{"formula": "Zr5C3Si2", "sg": "R-3m", "case": "at 12 GPa", "xc": "PET-OMat-S (machine-learned potential)", "cell volume per atom [A^3/atom]": 14.6}
{"formula": "LuH3O3", "sg": "P63", "xc": "PBE", "cell volume per atom [A^3/atom]": 8.5}
{"formula": "wurtzite gallium antimonide", "sg": "P63mc", "xc": "WC", "remark": "without LO-TO splitting", "highest optical phonon frequency at Γ [cm⁻¹]": 223, "measured": "GaSb (zinc blende, F-43m): highest zone-centre phonon = 225.6 cm⁻¹ (Raman scattering)"}
{"formula": "stishovite (silicon dioxide)", "sg": "P42/mnm", "xc": "HSEsol", "calculated smallest valence-to-conduction band gap at the same k-point [eV]": 7.078, "measured": "optical gap = 8.75 eV (single crystal, 290 K, optical absorption threshold)"}
{"formula": "CdI2-type hafnium diselenide", "xc": "PBE+D3(BJ)", "cell volume per atom [A^3/atom]": 24.2}
{"formula": "Mg3Zn2O5", "sg": "R-3m", "case": "+1.5% uniaxial strain along [0001]", "xc": "PBE", "harmonic mean of the directional hole effective masses [m_e]": 1.183, "total energy per atom referenced to zero strain [meV/atom]": 1.836, "applied uniaxial stress (σ > 0 for tension) [GPa]": 4.168}
{"formula": "SrCaCd4Bi4", "sg": "P2/m", "case": "-1.5% biaxial strain in the (001) plane", "xc": "PBEsol", "total energy per atom referenced to zero strain [meV/atom]": 3.192, "average in-plane stress (tensile positive) [GPa]": -1.006}
{"formula": "ThIn4C4", "sg": "I4/m", "xc": "PBEsol", "remark": "without LO-TO splitting", "highest optical phonon frequency at Γ [cm⁻¹]": 573}
{"formula": "TaWCo6", "sg": "P-6m2", "case": "+0.75% biaxial strain in the (0001) plane", "xc": "MACE-MPA-0 (machine-learned potential)", "cell volume per atom [A^3/atom]": 12.0}
{"formula": "MoNi2Sn", "sg": "Fm-3m", "xc": "PBE", "magnetic moment per atom [μB per atom]": 0.31}
{"formula": "CdZn5O6", "sg": "Cm", "case": "+2.4% biaxial strain in the (100) plane, other dimensions held", "xc": "LDA", "average in-plane stress (tensile positive) [GPa]": 7.274}
{"formula": "La4LuSc3O12", "sg": "P-1", "xc": "r2SCAN", "unit-cell edge length a [Å]": 5.715, "b [Å]": 5.866, "unit cell dimension c [Å]": 8.182, "mass density [g/cm³]": 6.401, "mean NN distance [Å]": 2.167, "min. La–1NN distance [Å]": 2.373}
{"formula": "rock-salt tantalum monocarbide", "sg": "Fm-3m", "xc": "PBEsol", "remark": "without LO-TO splitting", "highest optical phonon frequency at Γ [cm⁻¹]": 563}
{"formula": "NbSbBr", "sg": "R3m", "xc": "optB88-vdW", "remark": "without LO-TO splitting", "highest optical phonon frequency at Γ [cm⁻¹]": 237}
{"formula": "Ta3Nb3C2N4", "sg": "Pm", "case": "-1.5% biaxial strain in the (010) plane", "xc": "LDA", "N(E) within ~0.4 eV of EF [states/eV per atom]": 0.239}
{"formula": "pyrochlore gadolinium hafnate", "xc": "PBE+U", "heat of formation [eV/atom]": -3.99}
{"formula": "15R-silicon carbide", "sg": "R3m", "case": "+0.5% biaxial strain in the (0001) plane", "xc": "PBEsol", "effective mass of electrons [m_e]": 0.34, "measured": "unstrained SiC (15R, R3m): electron mass = 1 m_e"}
{"formula": "Sn2Ge2SeS2Te", "sg": "Pm", "case": "Pm order with 67% unlike pairs", "xc": "HSE06", "calculated E_gap [eV]": 0.68}
{"formula": "Pd2TeSeS2", "case": "two-dimensional crystal, +1% biaxial strain in its plane", "xc": "r2SCAN", "remark": "doubtful: it includes the strain energy of another functional's geometry", "total energy per atom referenced to zero strain [meV/atom]": 4.642}
{"formula": "CdHgSSe", "sg": "R3m", "xc": "PBEsol", "lowest zone-center optical phonon frequency (negative if imaginary) [cm⁻¹]": 28.06}
{"formula": "Al2SeS", "case": "two-dimensional crystal", "xc": "PBE+D3", "ionization potential (IP) [eV]": 5.95}
{"formula": "ζ-niobia", "xc": "PBE+D3(BJ)", "unit-cell edge length a [Å]": 12.82, "b [Å]": 4.894, "unit cell dimension c [Å]": 5.577, "mass density [g/cm³]": 5.214, "mean NN distance [Å]": 1.863, "angle between the a and c axes of the conventional cell [°]": 104.6, "measured": "a = 12.73 Å (crystal structure determination, on the paper's own axes), density = 5.29 g/cm³ (B, X-ray)"}
{"formula": "Ti8C5", "sg": "R-3m", "case": "-3.6% biaxial strain in the (0001) plane", "xc": "GFN1-xTB (tight binding)", "cell volume per atom [A^3/atom]": 11.4}
{"formula": "Tl2CoGaF7", "sg": "Imma", "xc": "r2SCAN", "maximum spin magnetic moment on a single atom [Bohr magnetons]": 2.780}
{"formula": "NbWS4", "sg": "P-6m2", "case": "+3% biaxial strain in the (0001) plane", "xc": "SCAN", "N(E) within ~0.2 eV of EF [states/eV per atom]": 0.447}
{"formula": "PbCd3Se4", "sg": "Cm", "case": "-1.2% biaxial strain in the (100) plane", "xc": "LDA", "remark": "doubtful: the k-points may have missed a band edge, or a crossing of bands", "effective mass of electrons [m_e]": 0.30}
{"formula": "Hf8C3N3", "sg": "C2/m", "case": "+2% biaxial strain in the (001) plane", "xc": "AM05", "N(E) within ~0.4 eV of EF [states/eV per atom]": 0.428}
{"formula": "AlB2P2As", "sg": "P3m1", "xc": "B3LYP", "calculated smallest valence-to-conduction band gap at the same k-point [eV]": 2.804}
{"formula": "NbWSSe3", "sg": "P3m1", "xc": "PBE+D3(BJ)", "cell volume per atom [A^3/atom]": 19.8}
{"formula": "NaBiSeTe", "sg": "R3m", "xc": "WC", "calculated smallest valence-to-conduction band gap at the same k-point [eV]": 1.378}
{"formula": "Pt", "sg": "Fm-3m", "xc": "GFN1-xTB (tight binding)", "cell volume per atom [A^3/atom]": 17.3, "measured": "volume = 15.08 Å³/atom (diffraction)"}
{"formula": "CdHgCl2Br2", "sg": "P21/m", "xc": "PBE+D3(BJ)", "heat of formation [eV/atom]": -0.92}